Computed values

U2AsP [R-3m], pH: 7 by a Pourbaix diagram (r²SCAN, with tabulated energies of ions and oxides) => driving force to decompose in water at pH 7 and 0 V 2.32 eV per atom, share of its atoms other than O and H that dissolve or leave as gas at pH 7 and 0 V 25 %, volume of the solids with oxygen that it turns into at pH 7 and 0 V, over its own 0.8
U3ON2 [C2/m], pH: 7 by a Pourbaix diagram (r²SCAN, with tabulated energies of ions and oxides) => driving force to decompose in water at pH 7 and 0 V 1.84 eV per atom, share of its atoms other than O and H that dissolve or leave as gas at pH 7 and 0 V 40 %, volume of the solids with oxygen that it turns into at pH 7 and 0 V, over its own 1.4